Simulation summary

Task: estimate the OFR2 result for Al4SbAs3 (Pm-3m).
Answer: average volume per atom 19.5 Å^3/atom

Q: What does PET-OMat-S (machine-learned potential) give for VNbTaN3 (P3)?
A: The average volume per atom is 10.9 Å^3/atom.

Task: estimate the r2SCAN meta-GGA result for CsCl-type FeCo.
Answer: average volume per atom 11.4 Å^3/atom
In experiments on it, the volume is 11.66 Å³/atom (diffraction).

Q: What does r2SCAN meta-GGA give for calcium monosulfide (P63/mmc) (+0.5% uniaxial strain along [11-20])?
A: The average volume per atom is 23.6 Å^3/atom.
When unstrained CaS (Fm-3m) is measured, the volume is 23.03 Å³/atom (diffraction).

Task: estimate the r2SCAN meta-GGA result for Na2CsSbO4 (I-42m).
Answer: average volume per atom 18.2 Å^3/atom

Task: estimate the HSE06 hybrid DFT result for RuSc6P2 (P-62m).
Answer: average volume per atom 19.3 Å^3/atom

Q: What does SevenNet-l3i5 (machine-learned potential) give for Cu2SrO2 (I41/amd)?
A: The average volume per atom is 15.0 Å^3/atom.

Task: estimate the r2SCAN+D4 result for Al3P2As (I-4m2) (+3% biaxial strain in the (001) plane).
Answer: average volume per atom 21.6 Å^3/atom

Task: estimate the r2SCAN meta-GGA result for Bi2TmSe4Br (P4/mmm).
Answer: average volume per atom 29.3 Å^3/atom

Q: What does GGA-PBEsol give for TiGe3O8 (P2/m)?
A: The average volume per atom is 9.7 Å^3/atom.

Task: estimate the PET-OMat-S (machine-learned potential) result for indium(II) sulfide (Pnnm) (-0.5% biaxial strain in the (100) plane).
Answer: average volume per atom 26.9 Å^3/atom
In the lab, unstrained InS (Pnnm) shows a volume of 23.29 Å³/atom (diffraction).

Task: estimate the HSE06 hybrid DFT result for NiCoLa2S6 (R-3).
Answer: average volume per atom 18.6 Å^3/atom

Q: What does HSE06 hybrid DFT give for K3Rb3TeS2Se3 (R3) (+0.75% uniaxial strain along [1-100])?
A: The average volume per atom is 37.9 Å^3/atom.

Q: What does r2SCAN+rVV10 give for Tl2O2ClI (Pmm2)?
A: The average volume per atom is 23.4 Å^3/atom.

Task: estimate the MACE-MPA-0 (machine-learned potential) result for Fe5Rh (C2/m).
Answer: average volume per atom 12.5 Å^3/atom

Q: What does r2SCAN meta-GGA give for AgLa3 (P4/mmm)?
A: The average volume per atom is 31.9 Å^3/atom.

Q: What does GGA-PBEsol give for AgW5 (Cmmm) (+2% biaxial strain in the (001) plane)?
A: The average volume per atom is 16.3 Å^3/atom.

Q: What does GGA-PBEsol give for SnRu2Cr (R-3m)?
A: The average volume per atom is 14.5 Å^3/atom.

Task: estimate the GGA-PBEsol result for wurtzite indium monoantimonide (+0.75% uniaxial strain along [0001]).
Answer: average volume per atom 34.8 Å^3/atom
In the lab, unstrained InSb (F-43m) shows a volume of 33.98 Å³/atom (diffraction).

Task: estimate the SOGGA11 result for Ti2InS (R3m).
Answer: average volume per atom 18.6 Å^3/atom

Q: What does WC give for ZnCdMg2Te4 (Pmm2)?
A: The average volume per atom is 32.1 Å^3/atom.

Q: What does optB86b-vdW give for Ba4Te3Se (Pm-3m)?
A: The average volume per atom is 41.0 Å^3/atom.

Q: What does r2SCAN meta-GGA give for Sc3SbS3 (Cm)?
A: The average volume per atom is 32.0 Å^3/atom.

Q: What does r2SCAN meta-GGA give for NbSrSbO6 (Cm)?
A: The average volume per atom is 14.8 Å^3/atom.

Q: What does r2SCAN+rVV10 give for NbWS4 (C2/m)?
A: The average volume per atom is 18.6 Å^3/atom.

Q: What does HSE06 hybrid DFT give for Ca2AgCuS4 (C2/m)?
A: The average volume per atom is 21.2 Å^3/atom.

Task: estimate the r2SCAN+rVV10 result for ScSi2NbO8 (I-4).
Answer: average volume per atom 9.3 Å^3/atom

Q: What does GGA-PBEsol give for Ni3Sb (I4/mmm)?
A: The average volume per atom is 12.4 Å^3/atom.
Measurements on Ni3Sb (Pmmn) find a volume of 13.02 Å³/atom (diffraction).

Task: estimate the GGA-PBEsol result for strontium titanium trioxide (R3c).
Answer: average volume per atom 11.8 Å^3/atom
As measured, SrTiO3 (Pm-3m) has a volume of 11.91 Å³/atom (diffraction).

Q: What does r2SCAN+D3(BJ) give for GaB3N2P2 (Imm2)?
A: The average volume per atom is 13.5 Å^3/atom.

Q: What does SevenNet-0 (machine-learned potential) give for SnAgPd2 (Fm-3m)?
A: The average volume per atom is 17.3 Å^3/atom.

Task: estimate the r2SCAN meta-GGA result for Cu2STe (R3m).
Answer: average volume per atom 20.6 Å^3/atom